DFT results

Formula	Symmetry	Case	Functional	Remark	Result	experimental value
rutile-type O₂Zr	P4₂/mnm	-	GW (G0W0 from PBE)	-	calculated min. direct gap 5.082 eV	O2Zr (monoclinic, P21/c): smallest direct gap 5.3 eV (electron energy loss spectroscopy)
rhombohedral C₅Mo₂V₂W	R3̄m	-	GGA-PBEsol	-	D(E) averaged from about 0.2 eV below to about 0.2 eV above EF 0.481 states/eV per atom	-
orthorhombic Co₂NiSi₆	Immm	-	SevenNet-l3i5 (machine-learned potential)	-	volume 12.9 A^3/atom	-
monoclinic MoO₆W	P2₁/m	+3% [001] uniaxial strain, lateral dimensions fixed	GGA-PBE	doubtful	strain energy 7.427 meV atom⁻¹	-
tetragonal Co₆Fe₅NiPt₂	P4mm	+3% uniaxial strain parallel to [110]	GGA-PBEsol	-	volume 11.6 A^3/atom	-
HfC	P63mc	-	GGA-PBE	-	volume 15.7 A^3/atom	-
trigonal C₂Si	P3̄m1	ε_biax = -1% in the (0001) plane	Tersoff (force field)	without LO-TO splitting	highest-frequency Γ mode without LO–TO splitting 1338 cm^-1	-
trigonal CuO₂Zn	P3m1	-	MACE-MPA-0 (machine-learned potential)	-	wavenumber of the lowest-lying optical phonon at the Brillouin zone centre (negative if imaginary) 67.97 cm^-1	-
OPb	-	isolated sheet	DFT-LDA	-	ionisation energy 4.85 eV	-
CsCdF3	Pm-3m	on the lattice of CsPbF3	HSEsol	-	calculated VBM–CBM gap 4.87 eV	-
trigonal GeMgN₂	P3m1	-	PET-MAD-S 1.6 (machine-learned potential)	without LO-TO splitting	highest-frequency Γ mode without LO–TO splitting 851 cm^-1	-
Sr3GdRhO6	R-3c	-	PBE+U	-	E_f -2.90 eV per atom	-
hexagonal CaCo₁₀Mn	P6/mmm	-	PET-OMat-S (machine-learned potential)	without LO-TO splitting	highest-frequency Γ mode without LO–TO splitting 342 cm^-1	-
trigonal AuB₂C₂In	P3̄m1	-	GGA-PBE	doubtful: it includes the strain energy of another functional's geometry	E_f 0.45 eV per atom	-
GaAl2Sb3	P3m1	+1.6% biaxial strain in the (10-10) plane	GW (G0W0 from PBE)	-	calculated min. direct gap 0.876 eV	-
tetragonal GeHfO₈SiTi	I4̄m2	-	SevenNet-0 (machine-learned potential)	-	wavenumber of the lowest-lying optical phonon at the Brillouin zone centre (negative if imaginary) 113.0 cm^-1	-
Ga4SbP3	P-43m	-	GGA-PBEsol	-	E_f -0.27 eV per atom	-
rhombohedral In₂Pd₃	R3̄m	-	GGA-PBE	-	volume 17.9 A^3/atom	-
rhombohedral CNTiV	R3m	+2% uniaxial strain parallel to [11̄00]	PET-OMat-S (machine-learned potential)	-	volume 9.5 A^3/atom	-
orthorhombic GeMgO₈V₂	Amm2	-	GGA-PBE	-	volume 11.9 A^3/atom	-
monoclinic AlAs₂Ga	Cm	ε_biax = +1.6% in the (100) plane	GGA-PBEsol	doubtful	conduction-band effective mass 0.17 m₀	-
orthorhombic Cu₃GaNi₃Ta	Pmmm	-1.6% uniaxial strain parallel to [100]	GGA-PBEsol	-	largest Ga–ligand distance in the first coordination shell 2.641 Å	-
tetragonal Lu₂O₄Zn	I4/mmm	-	GGA-PBEsol	-	mass density 9.584 g/cm³; average nearest-neighbour interatomic distance 1.996 Å; unit cell dimension a 3.780 Å; cell length c 11.62 Å; mean distance between the Lu site and its first-shell neighbors 2.076 Å	-
trigonal S₂SeTe₃Zn₆	P31m	ε_biax = -1.6% in the (0001) plane	GGA-PBEsol	-	calculated min. direct gap 0.291 eV	-
trigonal MoN₂Ti	P3̄m1	-	PET-OMat-S (machine-learned potential)	without LO-TO splitting	highest-frequency Γ mode without LO–TO splitting 565 cm^-1	-
monoclinic Cu₇Zn	P2/m	ε_biax = -0.8% in the (001) plane	PBE+D3(BJ)	doubtful: it includes the strain energy of another functional's geometry	strain energy -4.236 meV atom⁻¹	-
AlIn2GaO6	R3	-1.5% biaxial strain in the (0001) plane	MACE-MPA-0 (machine-learned potential)	-	volume 11.0 A^3/atom	-
rhombohedral AsBiHgPb	R3m	-	rSCAN	-	calculated VBM–CBM gap 0.00 eV	-
tetragonal I₂K₂Na₂O	I4/mmm	-	GGA-PBEsol	-	unit cell dimension a 5.212 Å; cell length c 15.51 Å; mass density 3.105 g/cm³; average nearest-neighbour interatomic distance 2.584 Å; shortest Na–neighbor distance in the first coordination shell 2.228 Å; largest Na–ligand distance in the first coordination shell 2.228 Å	-
trigonal AlBN₂	P3m1	(0001) plane strained biaxially by +4.5%, remaining dimensions unchanged	GGA-PBEsol	-	calculated VBM–CBM gap 4.17 eV	-
trigonal Pb₂Se₃Zn	P3m1	-	GGA-PBEsol	-	mass density 6.330 g/cm³; average nearest-neighbour interatomic distance 2.655 Å; unit cell dimension a 4.087 Å; cell length c 25.99 Å; average nearest-neighbor distance at the 4-coordinate Pb site 2.953 Å	-
hexagonal AlTi	P6̄m2	-	GGA-PBE	-	unit cell dimension a 2.882 Å; cell length c 4.644 Å; mass density 3.720 g/cm³; average nearest-neighbour interatomic distance 2.857 Å; shortest interatomic distance involving Al 2.857 Å	AlTi (P4/mmm): density 3.8 g/cm³ (given as specific gravity)